First-principles data

At the r2SCAN level, ZrCo2Be2 [C2/m, No. 12] shows a largest atomic moment of 1.28 μB, a magnetisation of 0.00 T and a size of the spin polarisation at Fermi level of 0.0 %.
At the PBE level, MnFe2ZrTe2 [P-4m2, No. 115] shows a largest atomic moment of 3.39 μB, a magnetisation of 0.33 T, a size of the spin polarisation at Fermi level of 100 % and a lead of parallel spins over the best other order of 4 meV per magnetic atom.
According to r²SCAN+U, NiVF6 [P-1] has a largest atomic moment of 1.75 μB, a magnetisation of 0.00 T and a lead of parallel spins over the best other order of -8 meV per magnetic atom.
At the r2SCAN level, Rh2FeGa [Fm-3m, No. 225] shows a largest atomic moment of 3.42 μB, a magnetisation of 0.97 T, a size of the spin polarisation at Fermi level of 76 % and a lead of parallel spins over the best other order of 36 meV per magnetic atom.
At the r2SCAN level, MgCo4P [R3m, No. 160] shows a largest atomic moment of 1.90 μB, a magnetisation of 0.92 T, a size of the spin polarisation at Fermi level of 43 % and a lead of parallel spins over the best other order of 68 meV per magnetic atom.
According to r2SCAN, Li2OsO4 [P-421m, No. 113] has a largest atomic moment of 0.57 μB, a magnetisation of 0.00 T, a size of the spin polarisation at Fermi level of 0.0 % and a lead of parallel spins over the best other order of -17 meV per magnetic atom.
According to r2SCAN, Na5(O2)3 [I-4m2, No. 119] has a largest atomic moment of 0.18 μB, a magnetisation of 0.08 T, a size of the spin polarisation at Fermi level of 77 % and a lead of parallel spins over the best other order of 0.0 meV per magnetic atom.
According to r2SCAN, KPtF6 [R-3] (remark: the magnetic order is undecided) has a largest atomic moment of 0.36 μB, a magnetisation of 0.10 T, a size of the spin polarisation at Fermi level of 100 % and a lead of parallel spins over the best other order of 3 meV per magnetic atom.
At the r2SCAN level, MnFeCoNi [F-43m] shows a largest atomic moment of 3.61 μB, a magnetisation of 2.35 T, a size of the spin polarisation at Fermi level of 48 % and a lead of parallel spins over the best other order of 196.1 meV per magnetic atom. Measurements on MnFeCoNi (fcc, Fm-3m) find a saturation moment per atom of 0.19 μB (as-cast, not at 0 K).
At the PBE level, uranium monoarsenide (UAs) [P63/mmc, No. 194] shows a largest atomic moment of 2.26 μB, a magnetisation of 0.63 T, a size of the spin polarisation at Fermi level of 82 % and a lead of parallel spins over the best other order of 42 meV per magnetic atom. In the lab, UAs (phase not stated) shows an ordered moment of 2.2 μB (for U, 4 K, neutron diffraction).
According to r²SCAN+U+rVV10, Li2CoO3 [C2/m, No. 12] has a largest atomic moment of 0.93 μB, a magnetisation of 0.00 T and a lead of parallel spins over the best other order of -5 meV per magnetic atom.
At the r2SCAN level, NaCoN [P4/nmm, No. 129] shows a largest atomic moment of 0.80 μB, a magnetisation of 0.00 T, a size of the spin polarisation at Fermi level of 0.0 % and a lead of parallel spins over the best other order of -10.4 meV per magnetic atom.
According to r²SCAN+U+rVV10, Cs3MgMn2Cl9 [R3m, No. 160] has a largest atomic moment of 4.47 μB, a magnetisation of 0.00 T and a lead of parallel spins over the best other order of -12 meV per magnetic atom.
According to PBE, EuMgF4 [Cmc21] has a largest atomic moment of 6.75 μB, a magnetisation of 0.97 T and a lead of parallel spins over the best other order of 0.0 meV per magnetic atom.
According to r2SCAN, YCo12 [I4/mmm] has a largest atomic moment of 1.97 μB, a magnetisation of 1.55 T, a size of the spin polarisation at Fermi level of 63 % and a lead of parallel spins over the best other order of 139 meV per magnetic atom.
According to PBE, chromium(III) tantalate (CrTaO4) [Cmmm, No. 65] has a largest atomic moment of 2.37 μB, a magnetisation of 0.00 T and a lead of parallel spins over the best other order of -13 meV per magnetic atom.
At the r²SCAN+U level, AgCoF5 [P4/m, No. 83] shows a largest atomic moment of 3.06 μB, a magnetisation of 0.00 T and a lead of parallel spins over the best other order of -32 meV per magnetic atom.
According to r2SCAN, MnCrF6 [I4/mmm, No. 139] has a largest atomic moment of 3.22 μB, a magnetisation of 0.00 T and a lead of parallel spins over the best other order of -37 meV per magnetic atom.
At the r²SCAN+rVV10 level, orthorhombic dicobalt phosphide shows a largest atomic moment of 1.20 μB, a magnetisation of 0.00 T, a size of the spin polarisation at Fermi level of 0.0 % and a lead of parallel spins over the best other order of -28 meV per magnetic atom.
According to r²SCAN+rVV10, T′-Nd2CuO4 [I4/mmm] (remark: 4f moments left out) has a largest atomic moment of 0.48 μB, a magnetisation of 0.00 T and a lead of parallel spins over the best other order of -45 meV per magnetic atom. Measurements on it find an ordered moment of 1.3 μB (for Nd, roughly, at 0.4 K, by neutron scattering, on a single crystal).
According to r2SCAN, EuSbSiO6 [P312, No. 149] has a largest atomic moment of 5.98 μB, a magnetisation of 0.65 T and a lead of parallel spins over the best other order of 1 meV per magnetic atom.
According to r²SCAN+U, TlCuTiF7 [P-1, No. 2] has a largest atomic moment of 0.71 μB, a magnetisation of 0.00 T and a lead of parallel spins over the best other order of -132 meV per magnetic atom.
At the r²SCAN+U+rVV10 level, ordered WBr1.5Cl1.5 [P-62m, No. 189] shows a largest atomic moment of 1.85 μB, a magnetisation of 0.00 T and a lead of parallel spins over the best other order of -227 meV per magnetic atom.
According to PBE, RhUTe [I4/mmm] has a largest atomic moment of 1.55 μB, a magnetisation of 0.27 T, a size of the spin polarisation at Fermi level of 69 % and a lead of parallel spins over the best other order of 1 meV per magnetic atom.